Simulation summary

InGa3Al2N6 (space group Pm, monoclinic), +2% uniaxial strain along [010], other dimensions held by HSE06@PBE => calculated minimum vertical band gap 2.647 eV
ScPb2BiO6 (space group Fm-3m, cubic) by DFT-LDA => ΔH_f -1.9 eV per atom
HfPd2Te4Se2 (space group P3m1, trigonal), +1.6% biaxial strain in the (0001) plane by vdW-DF-cx => DOS within ~0.2 eV of E_F 0.486 states/eV per atom
BaMn2Bi2 (space group I4/mmm, tetragonal), +3.6% biaxial strain in the (100) plane, other dimensions held by DFT (PBEsol) => maximum local spin moment 3.808 Bohr magnetons, E(ε) − E(0) 18.50 meV/atom, mean in-plane stress σ_∥ (positive = tensile) 2.961 GPa; vs measured: BaMn2Bi2 (I4/mmm): ordered moment 3.83 μB (for Mn, at 4 K, by neutron diffraction, on a single crystal)
In2Au2O3S3 (space group C2), -2% biaxial strain in the (100) plane by HSE06@PBE => calculated band gap 1.1 eV
Sc2YAlO6 (space group P-6m2, hexagonal) by MACE-MPA-0 (machine-learned potential) => ΔH_f -3.3 eV per atom
TaMo2CN2 (space group P-6m2) by PET-OMAD-S (machine-learned potential) => lowest zone-centre optic mode frequency (negative when imaginary) 132.1 cm⁻¹
Mg2CdZnS4 (space group I-42m, tetragonal), +2.4% biaxial strain in the (001) plane, other dimensions held by DFT-LDA => calculated minimum vertical band gap 1.876 eV
ZnCO3 (space group R-3c), on the lattice of MnCO3 by DFT (PBE) => calculated band gap 3.2 eV
Na6CO (space group P-6m2, hexagonal) by MACE-MPA-0 (machine-learned potential) => ΔH_f 0.1 eV per atom
AlB2-type YB2, +2% biaxial strain in the (0001) plane, other dimensions held by DFT (r2SCAN) => DOS within ~0.2 eV of E_F 0.279 states/eV per atom, ⟨v_F⟩ 6.491 10⁵ m/s, E(ε) − E(0) 12.18 meV/atom, mean in-plane stress σ_∥ (positive = tensile) 7.875 GPa
LiInBr4 (space group Cmmm) by PBE0 => calculated minimum vertical band gap 3.377 eV
ZrN (space group P63/mmc, hexagonal) by AM05 (remark: doubtful) => ⟨v_F⟩ 4.795 10⁵ m/s
NaZnF3 (space group Pnma), +3% biaxial strain in the (001) plane, other dimensions held by DFT (r2SCAN) => electron band mass 0.50 m₀
SnSi6C7 (space group R3m, rhombohedral) by DFT (PBEsol) => electron band mass 0.41 m₀
NbP (space group Pnma), +3.6% biaxial strain in the (100) plane, other dimensions held by DFT (PBEsol) => DOS within ~0.2 eV of E_F 0.443 states/eV per atom, E(ε) − E(0) 46.88 meV/atom, mean in-plane stress σ_∥ (positive = tensile) 12.43 GPa
ScBi2FeO6 (space group R3), +1% biaxial strain in the (0001) plane, other dimensions held by PET-OMat-S (machine-learned potential) => E(ε) − E(0) 2.562 meV/atom, mean in-plane stress σ_∥ (positive = tensile) 2.906 GPa
LaLuO3 (space group P3m1), +2% biaxial strain in the (0001) plane, other dimensions held by DFT (r2SCAN) => E(ε) − E(0) 12.27 meV/atom, mean in-plane stress σ_∥ (positive = tensile) 6.968 GPa
CdSn2ZnO4 (space group Imm2, orthorhombic), at 1.5 GPa by DFT-LDA => average volume per atom 15 Å³/atom
CsRbVO3 (space group Cmce) by PBE+U => magnetic moment per atom 0.0 μ_B/atom
VSe2O6 (space group P21/c, monoclinic) by PBE+U => magnetic moment per atom 0.1 μ_B/atom
V6BC3 (space group Amm2, orthorhombic) by PET-OMat-S (machine-learned potential) => ΔH_f -0.5 eV per atom
CGeSi14 (space group P-42m) by DFT (PBEsol) => average volume per atom 19 Å³/atom
Ru (space group Fm-3m) by DFT (PBE) => stiffness matrix element C44 240.8 GPa, isotropic Poisson ratio (VRH) 0.252, polycrystalline longitudinal elastic wave velocity v_l 6.741 km s⁻¹, polycrystalline shear wave velocity 3.879 km s⁻¹, Debye characteristic temperature from elastic data 534.3 K; vs measured: Ru (P63/mmc): transverse speed of sound 3668 m/s (polycrystal, 293 K); Ru (hcp, P63/mmc): Poisson's ratio 0.25, longitudinal speed of sound 6530 m/s (293 K); Ru (hexagonal, P63/mmc): Debye temperature 600 K
Pt2PdNiSi4 (space group Pm, monoclinic) by DFT (PBE) => min. Pt–1NN distance 2.377 Å, distance from Pt to its farthest first-shell neighbor 2.912 Å
Hf4Mn7Si6 (space group Im-3m, cubic) by DFT (PBE) => magnetic moment per atom 0.6 μ_B/atom
Ga2AlSb3 (space group I-4m2, tetragonal) by HSE06@PBE => calculated minimum vertical band gap 0.700 eV
Ba2ZrSnO6 (space group P4/mmm, tetragonal) by DFT (PBEsol) (remark: doubtful) => m_h* (harmonic average over directions) 1.176 m₀
Cd4SeTe3 (space group R3m, rhombohedral), at 2 GPa by DFT (PBE) => unit-cell edge length a 4.542 Å, c 44.44 Å, ρ 5.719 g/cm3, mean nearest-neighbour distance 2.755 Å, min. Te–1NN distance 2.805 Å, distance from Te to its farthest first-shell neighbor 2.829 Å
Pb2SnNb3O9 (space group P-3m1, trigonal) by r2SCAN+rVV10 => ΔH_f -2.2 eV per atom
Be5Sc (space group P6/mmm, hexagonal), -0.5% biaxial strain in the (0001) plane by DFT-LDA => DOS within ~0.2 eV of E_F 0.284 states/eV per atom, E(ε) − E(0) 0.445 meV/atom, mean in-plane stress σ_∥ (positive = tensile) -1.355 GPa
La4Hf3O12 (space group R-3, rhombohedral) by DFT (PBE) => average volume per atom 14 Å³/atom